Calculated properties

Formula	Symmetry	Case	Functional	Remark	Static dielectric constant	experimental value
Mg5SeTe4	I-4m2	-	GGA-PBEsol	-	7.9	-
Pb3SnO6	R-3	+2% uniaxial strain along [11-20], other dimensions held	r2SCAN meta-GGA	-	60.4	-
CsLaSe2	R-3m	-	GGA-PBEsol	-	12.9	-
Ag3ScIn2Te6	C2	-	r2SCAN+D3(BJ)	doubtful	11.1	-
Be3Cd2STe4	Cm	-	GGA-PBEsol	doubtful	11.1	-
BaAu2HfSe3S	P1	in the BaAg2HfSe3S lattice	r2SCAN meta-GGA	-	12.4	-
BeLiVO4	I-4	+0.75% biaxial strain in the (100) plane	GGA-PBEsol	-	7.7	-
BaCaBiSbO6	R3	-	r2SCAN meta-GGA	-	23.6	-
GaAsS4	I-4	in the InAsS4 lattice	r2SCAN+D4	-	8.1	-
Ga3PAsSb	Imm2	-	r2SCAN meta-GGA	doubtful	14.2	-
KAsF6	R-3	+3% [0001] uniaxial strain, lateral dimensions fixed	r2SCAN meta-GGA	-	5.7	-
InGa2Al3P6	P3m1	-	r2SCAN meta-GGA	-	10.5	-
K3Cu2AgC6	C2/m	-	GGA-PBEsol	doubtful: it relaxed to a cell whose proportions differ from the given one's by over 8%	6.3	-
CsLiCdS2	I-4m2	-	GGA-PBEsol	-	10.5	-
Mg2SnPbS2Se2	Cm	[001] axis strained uniaxially by +1%	GGA-PBEsol	doubtful	49.2	-
LiNbOsSn	F-43m	-	N12	-	43.6	-
Cu2AlGaTe4	I-4	-	GGA-PBEsol	doubtful	13.9	-
MgIn2SnN4	I-42m	-	r2SCAN meta-GGA	doubtful	11.6	-
Zr3TiO8	P-43m	(001)-plane biaxial strain: +1.6%, cell clamped out of plane	r2SCAN meta-GGA	-	31.5	-
LaY3Pd4O10	Pm	+1.2% (001) biaxial strain	GGA-PBEsol	doubtful	19.9	-
YAlO3 perovskite	-	+2.4% [100] uniaxial strain, lateral dimensions fixed	r2SCAN+D3(BJ)	-	17.0	unstrained YAlO3 (Pnma): static permittivity = 16 (300 K, at 10 GHz)
Mg2Zn3O5	I-4m2	-	GGA-PBEsol	-	8.0	-
SrPtSe6	P-1	-	r2SCAN meta-GGA	doubtful	10.9	-
M-type LuTaO4	-	[001] axis strained uniaxially by -1%	r2SCAN meta-GGA	-	18.9	unstrained LuTaO4 (M'-type fergusonite, P2/a, P2/c): static permittivity = 16.2 (ceramic, 300 K, infrared reflectivity fit)
half-Heusler TiPtGe	F-43m	-1.5% biaxial strain in the (110) plane	r2SCAN meta-GGA	-	22.0	-
CuAl3P2Se2	P-4m2	-	GGA-PBEsol	doubtful	10.3	-
Sc3GaO6	Cmc21	at 12 GPa	GGA-PBEsol	-	14.5	-
Fr3Cs3H2F4	C2/m	-	r2SCAN meta-GGA	-	9.2	-
Mg2Si2PSb3	C2	-	GGA-PBEsol	doubtful	14.6	-
Ba3SiSe4O	R3m	-	r2SCAN meta-GGA	-	13.0	-
BaBiSbO6	P312	-	r2SCAN meta-GGA	-	10.4	-
NaBaSF	P4/nmm	-	r2SCAN+D4	-	10.5	-